DFT (LDA) run on TaWSe4, sheet finished: calculated energy gap = 0.00 eV
DFT (LDA) run on Sb₃As (R3̄m), biaxial ε_∥ = -1.5%, (0001) plane (remark: without LO-TO splitting) finished: top zone-centre optical mode = 170 cm^-1
optB86b-vdW run on PbHfO3 (Amm2), +2.4% biaxial strain in the (100) plane finished: calculated energy gap = 2.68 eV [experimental value: unstrained PbHfO3 (perovskite, Pbam): band gap 3.4 eV (optical measurement)]
EAM (force field) run on PbCoAg₂ (Fm3̄m) (remark: not the ground state; without LO-TO splitting) finished: top zone-centre optical mode = 135 cm^-1
rev-vdW-DF2 run on MoReSe4 (P-6m2) finished: volume = 20.2 Å³ per atom
GLLB-SC run on Zn3SSe2 (P3m1), +1% uniaxial strain along [1-100] finished: m_h* (harmonic average over directions) = 0.317 m0
DFT (r2SCAN) run on CuMoTi (F4̄3m), in the unit cell of TiMoAl finished: N(E) within ~0.2 eV of E_F = 0.353 states/eV per atom, avg. Fermi velocity v_F = 2.366 10⁵ m/s, degree of spin polarisation around E_F = -46.29 %, largest atomic spin magnetic moment = 1.529 μB
DFT (r2SCAN) run on WSiGe (P3₂12), ε_[0001] = +0.75%, uniaxial finished: lowest Γ-point phonon frequency excluding acoustic modes (imaginary reported as negative) = 128.3 cm^-1
WC run on ordered Si₀.₅Ge₀.₂₅Sn₀.₂₅ (P4̄m2), biaxial ε_∥ = +0.5%, (110) plane (remark: doubtful: the gap is so narrow that the bands may be crossed or inverted) finished: calculated smallest direct gap = 0.111 eV
DFT (PBE) run on ScBiAl2O6 (R3) finished: m_h* (harmonic average over directions) = 1.657 m0
PBE+U run on Al₂Pt₄Gd₃Ge₂ (Cmcm) finished: net spin moment = 1.97 Bohr magnetons per atom
DFT (PBE) run on AlGa₆InN₈ (P4̄2m), biaxial ε_∥ = -1.2%, (001) plane finished: strain energy E_s = 2.914 meV/atom, mean biaxial stress (tension positive) = -3.024 GPa
rev-vdW-DF2 run on Mo₃TaS₅Se₃ (P3m1) (remark: doubtful) finished: net spin moment = 0.02 Bohr magnetons per atom
PBE+U run on Ni3WO6 (R3) finished: net spin moment = 0.20 Bohr magnetons per atom
DFT (LDA) run on Ti₂MnO₄ (Imm2) finished: volume = 10.5 Å³ per atom
MACE-MPA-0+D3(BJ) (machine-learned potential) run on Pb₂ZrTiO₆ (lead zirconate titanate 50/50) (R3m), biaxial ε_∥ = -0.5%, (0001) plane finished: strain energy E_s = 0.589 meV/atom, mean biaxial stress (tension positive) = -1.385 GPa